First-principles data

crystal; space group; case; theory; average volume per atom [Å^3/atom]; lab value
BiAu₄In₂Sb; Amm2; 1/1 superlattice; BEEF-vdW; 24.1; -
NbC; P-6m2; -; PET-OMat-S (machine-learned potential); 11.8; NbC (Fm-3m): volume = 11.16 Å³/atom (diffraction)
delafossite AlCuO₂; R-3m; -; DFT-LDA; 9.6; volume = 10.04 Å³/atom (diffraction)
Cu₂BaO₂; I4₁/amd; -; r2SCAN meta-GGA; 16.5; volume = 16.48 Å³/atom (diffraction)